Calculated properties

With LAK on r2SCAN geometries, we obtain for an O atom (bonded to 1 In, 1 Ga and 1 Zn; 2.66 Å from the defect) at an O vacancy holding one H (charge -1; as H on metal; the missing O was bonded to 2 In and 2 Zn; nearest metals In at 1.7 Å, Zn at 1.9 Å, Zn at 2.0 Å, Zn at 2.6 Å and Zn at 3.3 Å) in a-In–Ga–Zn–O with cation ratio In:Ga:Zn = 1:1:2 (remark: such values missed their lab check; a learned potential made the glass; it may ionize in a larger cell; metals trap two of the electrons, and in HSE06 such forms are almost never as stable as charge +1; includes a lasting rearrangement of the glass) an oxygen-17 quadrupolar coupling C_Q of 4.53 MHz.

With r2SCAN, we obtain for Ta at the bcc Mo Σ5 (310)[001] symmetric tilt GB (1 solute atom per 0.78 nm²) (remark: not checked against measurements) an E(solute at its most stable site on either fracture surface) − E(solute on a substitutional site in bulk Mo) of 0.00 eV.

With transition-state theory on RPBE//r2SCAN+rVV10, we obtain for the reaction N-Hf(NH2)(NMe2)2* + NH3 → N-Hf(NH2)2(NMe2)* + HNMe2 (co-reactant's ligand exchange; following N-H* + Hf(NMe2)4 → N-Hf(NMe2)3* + HNMe2 and then N-Hf(NMe2)3* + NH3 → N-Hf(NH2)(NMe2)2* + HNMe2; the grafted Hf is bonded to one NH and one NH2 of the surface) on β-Si3N4(0001) with 6.0 NH2 and 6.0 NH per nm² (1.50 nm² cell) (remark: r2SCAN+rVV10 missed its lab check on barriers; the products lie above the transition state) a log10(rate/s⁻¹) per free site from the gas at 1 Torr, 100 °C of -4.1, a log10(rate/s⁻¹) per free site from the gas at 1 Torr, 200 °C of -2.7, a log10(rate/s⁻¹) per free site from the gas at 1 Torr, 300 °C of -1.9 and a log10(rate/s⁻¹) per free site from the gas at 1 Torr, 400 °C of -1.2.

With HSE06, we obtain for interstitial hydrogen near the 4H-SiC(1$\bar{1}$00)/SiO$_2$ interface (site in a-SiO$_2$ at 5.6 Å from interface no. 2, bound to 1 O in the +1 state and to 1 Si in the -1 state) (remark: one site in one model; the H stays a proton, with its electrons on the stack's own atoms; this method missed its lab check) a Hubbard U of the defect level, U_eff, with q = 0 as the middle charge state of -1.14 eV.

With r2SCAN+rVV10, we obtain for a t-HfO$_2$ (001) slab in vacuum (P42/nmc, 8 cation layers) (orientation given for a 3.6 × 3.6 × 5.2 Å bulk cell, top and bottom each with 2 × (O exchanged for 2 F) per 25 Å²) (remark: not checked against measurements; the film left that phase as it relaxed, and what it became depends on the search) a mean cation Bader charge Q$_B$ in cation layer 1 from the surface, averaged over the upper and lower faces of 2.78 e, a mean cation Bader charge Q$_B$ in cation layer 2 from the surface, averaged over the upper and lower faces of 2.66 e, a mean cation Bader charge Q$_B$ in cation layer 3 from the surface, averaged over the upper and lower faces of 2.68 e and a mean cation Bader charge Q$_B$ in cation layer 4 from the surface, averaged over the upper and lower faces of 2.67 e.

Calculations on the reaction PhSH → SPh* + H* (by S-H scission, with the H going to the surface's N; PhSH = benzenethiol) on bare (100) face of TiN (10 Pa gas pressure, 1.16 nm² cell) with transition-state theory on r2SCAN+rVV10 (remark: this method missed its lab check on sticking probabilities; the product can fall back, so it assumes a further step that takes 1 s) yield a log10(r$_{net}$ / s⁻¹) per site at 150 °C, competing reactions neglected of 2.7, a log10(r$_{net}$ / s⁻¹) per site at 250 °C, competing reactions neglected of -0.2, a log10(r$_{net}$ / s⁻¹) per site at 350 °C, competing reactions neglected of -2.4 and a log10(r$_{net}$ / s⁻¹) per site at 450 °C, competing reactions neglected of -4.0.

With rev-vdW-DF2//r2SCAN+rVV10, we obtain for the reaction O-Sn(NMe2)3* → O-SnH(NMe2)2* + MeN=CH2 (β-hydride elimination; following O-H* + Sn(NMe2)4 → O-Sn(NMe2)3* + HNMe2; the grafted Sn is bonded to one O of the surface) on α-cristobalite SiO2(101) with 4.9 single silanols per nm² (1.63 nm² cell) (remark: not checked against measurements) a ΔE‡ of 2.08 eV.

With rev-vdW-DF2, we obtain for the transition state for H penetration into the Cu(110) surface (θ_H = 1.8 atoms/nm², between the lowest energy minima in the depth ranges 0–2.15 Å and 2.15–4.3 Å) a lower of the two H vibrational frequencies perpendicular to the path (host atoms fixed) of 1425 cm⁻¹ and a H local vibrational mode (LVM) frequency, higher of two normal to the migration path, host frozen of 1475 cm⁻¹.

Calculations on an O atom (bonded to 2 In and 2 Zn; 3.23 Å from the defect) at interstitial H (charge -1; as H on metal; nearest metals Zn at 1.7 Å, Zn at 1.7 Å, In at 2.7 Å, In at 3.0 Å and Zn at 3.0 Å) in amorphous In-Zn oxide (In:Zn = 1:5) with r2SCAN (remark: such values missed their lab check; a learned potential made the glass; usually not the lowest form at this charge) yield an oxygen-17 quadrupolar coupling C_Q of -2.31 MHz and an EFG asymmetry parameter η of 0.53.

With ωB97M-V/SMD//B3LYP-D4, we obtain for the cleavage of the Si–O bond in the borosilicate glass model cluster SiF$_3$-OB(OH)$_2$ by aqueous HF (1 M etchant, 3 more waters treated explicitly, associative channel) (remark: this method missed its lab check) a free energy of the Si–O bond-breaking transition state TS4 relative to the isolated reactants at 25 °C of 8.3 kJ/mol and a Gibbs free energy of the product complex relative to the separated reactants at 25 °C of -15.1 kJ/mol.

Calculations on AuCu3-type YIn$_3$ [#221] with RPBE yield a cell parameter a of 4.7098 Å. As measured, YIn3 (Pm-3m) has a = 4.6 Å (diffraction).

Calculations on Re-doped Σ7 (21$\bar{3}$0)[0001] symmetric tilt grain boundary of hcp Ru (solute replacing Ru at 0.8 Å from the GB plane, coverage of 1 atom per 0.61 nm²) with r2SCAN (remark: this method missed its lab check) yield an impurity segregation energy with respect to the substitutional position in bulk Ru (negative = attractive) of -0.15 eV.

Calculations on 3C-SiC (F-43m) with Ga on 3.7% of the Si sites (1.8×10²¹ cm⁻³) (periodic array of neutral dopants, at the undoped r2SCAN lattice, no spin-orbit coupling) with r2SCAN (remark: the same calculation in HSE06 missed its lab check) yield a calculated change in E$_g$ with doping (host-like valence edge to host-like conduction edge) of -0.082 eV.

With ωB97M-V//ωB97X-D3(BJ), we obtain for the gas-phase dissociative ionization e⁻ + SiEt(NMe2) → Si(NMe2) + C2H5⁺ + 2 e⁻ (remark: not checked against measurements) a reaction threshold energy from thermochemistry at 0 K of 10.93 eV.

Calculations on gaseous TiCl4(OH2)⁺ (doublet, cation of: aquatetrachlorotitanium) with ωB97X-D3(BJ) yield a shortest centre–ligand Ti–Cl bond distance of 2.111 Å, a longest centre–ligand distance r$_{max}$(Ti–Cl) of 2.321 Å, a Ti–O interatomic distance of 2.082 Å, a min ∠Cl-Ti-Cl of 67 deg, a max. bond angle Cl-Ti-Cl of 133 deg and a minimum bond angle θ(Cl–Ti–O) of 84 deg.

With scalar-relativistic r2SCAN, we obtain for an isolated pair of neutral Cs and La atoms (lowest electronic state found, the interaction energy over the bare nuclei's repulsion) (remark: not checked against measurements; r2SCAN's free La atom has a configuration that isn't the lowest in CCSD(T)) a screening function at an interatomic distance of 1.2 Å of 0.00455, a screening function at an interatomic distance of 1.3 Å of 0.00356, a screening function at an interatomic distance of 1.4 Å of 0.00278, a screening function at an interatomic distance of 1.5 Å of 0.00215, a screening function at an interatomic distance of 1.6 Å of 0.00164 and a screening function at an interatomic distance of 1.8 Å of 0.000941.

Calculations on a metal with a share of the trapped electrons at interstitial H (charge -1; with two electrons trapped on metals) in amorphous In-Ga-Zn oxide (In:Ga:Zn = 3:1:1) with HSE06 ΔSCF on r2SCAN geometries (remark: not checked against measurements; a learned potential made the glass; without the cell's charged background, about 0.2 eV higher per unit of positive charge; most sites may ionize in a larger cell; some sites include a lasting rearrangement of the glass; most sites are probably less stable than at charge +1) yield an average Ga 2p binding energy shift for 5 sites occupied by Ga, with respect to the Ga average in the defect-free film of -0.72 eV, a lower end of the range of Ga 2p binding-energy shifts ΔE$_b$ at 5 Ga sites (zero at the Ga mean of the film without defects) of -0.98 eV and a highest Ga 2p core-level shift among 5 Ga sites, relative to the mean Ga 2p binding energy of the defect-free film of -0.22 eV.

With r2SCAN+rVV10, we obtain for a shorted capacitor of wurtzite Al0.67Sc0.33N (0001) between Ti-ended TiN(111) electrodes (8 cation planes thick, ordered alloy with zigzag chains of the rarer cation, at +2% biaxial strain, rock-salt TiN strained to fit the film, abrupt single-domain model) (remark: not checked against measurements) an electric field in the film perpendicular to the interfaces (positive in the polarisation direction) of 6.1 MV/cm.

With ωB97X-D3(BJ), we obtain for gaseous RhS2⁺ (triplet, rearranged, cation of: rhodium disulfide) (remark: a ground state's spin is unsure) a shortest Rh–S distance of 2.254 Å and an angle S-Rh-S of 50 deg.

Calculations on a surface Ti atom (bonded to 5 O, and to Cl of the adsorbate; 1.4 Å below the adsorbate-free surface's top heavy atom; one of 2 alike) beside the adsorbed product of the step MoO2Cl2 → MoO2Cl* + Cl* on bare rutile-phase TiO$_2$ (110) substrate (surface coverage 0.87 nm⁻²) with PBEsol ΔSCF on r2SCAN+rVV10 geometries (remark: its lab check passed, but had no case like this; its calibration, in a metal, may not carry over; the product may have lower forms; less sure, as electrons probably drifted into a level that the hole pulls down; less sure for a transition metal in a compound) yield a Ti 2p3/2 core ionization energy (relative to the vacuum level of the surface with no adsorbate, calibrated using one experimental peak) of 463.37 eV.

Calculations on an O atom (bonded to 2 In and 1 Zn; 3.49 Å from the defect) at an O vacancy holding two H (charge +2; as one H on metal and a hydroxyl; the missing O was bonded to 3 In and 1 Ga; nearest metals Ga at 1.8 Å, In at 2.3 Å, In at 2.3 Å, In at 2.3 Å and In at 3.5 Å) in a-In–Ga–Zn–O with cation ratio In:Ga:Zn = 5:1:3 with r2SCAN (remark: not checked against measurements; a learned potential made the glass; without the cell's charged background, about 0.2 eV higher per unit of positive charge; with the core hole its sign may differ) yield an initial-state oxygen 1s core-electron binding energy minus its mean value in the film without defects of -0.12 eV and an initial-state O 1s core-level binding energy shift relative to the same atom in the defect-free structure of 0.17 eV.

With RPBE//rev-vdW-DF2, we obtain for MoF6 [Pnma] (remark: not checked against measurements; has imaginary modes) a free energy of formation at 200 °C from solid molybdenum and F$_2$ gas at 1 bar, with harmonic phonons of -2.126 eV atom⁻¹, a free energy of formation at 300 °C from solid molybdenum and F$_2$ gas at 1 bar, with harmonic phonons of -2.065 eV atom⁻¹ and a free energy of formation at 400 °C from solid molybdenum and F$_2$ gas at 1 bar, with harmonic phonons of -2.005 eV atom⁻¹.

Calculations on LuIrGe [Pnma] (r2SCAN structure, axes b < a < c) with HSE06 yield an average carrier speed at the Fermi level of 4.17 ×10⁵ m/s.

With PBEsol, we obtain for the band of the symmetric Si-Cl stretch of Cl bonded to Si (mixed with the Si-Si stretch of Si bonded to three Cl and Si; one mode per cell) at the reacting site after the step SiHCl3(g) → SiCl3* + H* (at two bonded surface atoms (bare Si and bare Si)) on otherwise H-covered Si(110) (1.3 nm² cell) (remark: not checked against measurements; the product may have lower forms; rough, from few k-points) an infrared intensity per cell, sum of the two in-plane polarizations of 2.7 km/mol.